First-principles data

Formula & Space group & Case & Theory & Remark & Computed band gap [eV] & expt. \\
\hline
orthorhombic ScGaN$_{2}$ & Imma, #74 & - & DFT-PBEsol & doubtful: the gap is so narrow that the bands may be crossed or inverted & 0.05 & - \\
PdAuGe2 & Pmn21 & - & DFT-PBE & - & 0.00 & - \\
rutile NiF$_{2}$ & P4$_{2}$/mnm, #136 & - & DFT-HSE06 & - & 5.98 & band gap 9.0 eV \\
monoclinic ScYN$_{2}$ & C2/m, #12 & - & PW91 & doubtful: the gap is so narrow that the bands may be crossed or inverted & 0.14 & - \\
CLYC (Cs$_{2}$LiYCl$_{6}$) & - & - & DFT-r2SCAN & - & 5.46 & band gap 7.5 eV (estimate from optical spectroscopy) \\
GaN & Fmm2 & at 1.5 GPa & DFT (LDA) & - & 0.63 & GaN (hexagonal, P63mc) at ambient pressure: band gap 3.44 eV (298 K) \\
rhombohedral Hf$_{3}$PtS$_{8}$ & R$\bar{3}$m, #166 & - & RPBE & - & 0.57 & - \\
orthorhombic YbScSi$_{2}$ & Amm2, #38 & - & DFT-PBEsol & - & 0.00 & - \\